{"compound": "CuCoP2O7", "space_group": "C2", "system": "at 16 GPa", "method": "r²SCAN0", "largest atomic spin magnetic moment [μB]": 2.748}
{"compound": "tetragonal KMnF3", "space_group": "I4/mcm", "system": "uniaxial strain ε = -1.5% along [001]", "lab value": "KMnF3 (Pnma): ordered moment = 4.8 μB (for Mn, give or take 0.2, at 10 K, by neutron diffraction, on a powder)", "method": "DFT-PBEsol", "remark": "not the ground state", "largest atomic spin magnetic moment [μB]": 4.561, "magnetocrystalline anisotropy energy E_MCA (positive favors an easy axis) [meV/atom]": 0.001, "magnetocrystalline anisotropy energy density (positive for an easy axis) [MJ/m³]": 0.011, "orbital moment of the most magnetic element [μB]": 0.000, "E(ε) − E(0) [meV/atom]": 1.088, "σ (uniaxial, tension positive) [GPa]": -1.466}
{"compound": "Cs2MnF6", "space_group": "P-3m1", "system": "+1% biaxial strain in the (0001) plane", "method": "B1WC", "largest atomic spin magnetic moment [μB]": 2.816}
{"compound": "γ-MnS", "space_group": "P63mc", "system": "spins parallel", "lab value": "MnS (wurtzite, P63mc): ordered moment = 5 μB (for Mn)", "method": "DFT-HSE06", "largest atomic spin magnetic moment [μB]": 4.517}
{"compound": "Y2ZnMnO6", "space_group": "C2/m", "system": "ferromagnetically ordered", "method": "optB88-vdW", "largest atomic spin magnetic moment [μB]": 2.593}
{"compound": "Sr2UMnO6", "space_group": "Fm-3m", "method": "PBEsol+SOC", "remark": "doubtful", "largest atomic spin magnetic moment [μB]": 1.976, "maximum absolute local orbital moment [μB]": 0.342}
{"compound": "C14H20MnN2O10", "space_group": "P-1", "method": "LDA+U", "largest atomic spin magnetic moment [μB]": 4.228}
{"compound": "Ba2Cu2Cr2TeS5", "space_group": "Pm", "method": "DFT-HSE06", "largest atomic spin magnetic moment [μB]": 3.125}